DFT results

* Cd$_4$SeTe$_3$ (P-43m), (111)-plane biaxial strain: +1%: GGA-PBE E(ε) − E(0) 1.167 meV per atom, average in-plane normal stress (+ tensile, − compressive) 0.661 GPa
* Ba$_4$HfO$_{12}$Ti$_2$Zr (Amm2), (100)-plane biaxial strain: +2%: HSE06 theoretical band gap 3.91 eV
* AgBr$_3$K$_2$ (P-3m1): GGA-PBEsol Voigt–Reuss–Hill shear modulus 6.20 GPa, Hill Young's modulus E$_H$ 17.13 GPa, C$_{11}$ 29.70 GPa, C$_{12}$ 24.15 GPa, C$_{13}$ 18.77 GPa
* AlGaP$_2$ (P3m1): GFN1-xTB (tight binding) Voigt–Reuss–Hill shear modulus 37.55 GPa, Hill Young's modulus E$_H$ 95.24 GPa, C$_{11}$ 123.3 GPa, C$_{12}$ 47.00 GPa, C$_{13}$ 32.56 GPa, C$_{33}$ 145.2 GPa
* Co$_3$Li$_2$NiO$_8$ (R3m), under 6 GPa: GGA-PBE volume per atom 9.0 A^3/atom
* Ag$_6$IrRh (P-6m2): PET-OMAD-S (machine-learned potential) heat of formation 0.34 eV atom⁻¹
* CoMoSi$_4$ (P4/mmm): GGA-PBEsol (remark: doubtful: it includes the strain energy of another functional's geometry) heat of formation -0.36 eV atom⁻¹
* Cr$_3$Mo$_3$Pb$_2$ (R32): PET-OMat-S (machine-learned potential) heat of formation 0.56 eV atom⁻¹
* Co4N (Pm-3m), spins ferromagnetic: LDA DOS within ~0.4 eV of E$_F$ 1.284 states/eV per atom, spin polarisation of the electronic states near the Fermi level -64.89 %, largest local magnetic moment (spin contribution) 1.863 μ_B; vs lab value: Co4N (Pm-3m): ordered moment 1.75 μB (film, for Co, 17 K, polarised neutron reflectivity at 0.5 T)
* Bi$_2$SrTe$_4$, two-dimensional crystal: HSE06@PBE electron affinity (EA) 4.12 eV
* rock salt lead monotelluride (Fm-3m), under 1.5 GPa: PBE0@PBE theoretical minimum direct energy gap 1.406 eV; vs lab value: PbTe (rocksalt, Fm-3m) at ambient pressure: smallest direct gap 0.32 eV (300 K)
* hexagonal erbium disilicide, uniaxially strained by +2% along [0001], zero transverse strain: GGA-PBEsol theoretical band gap 0.00 eV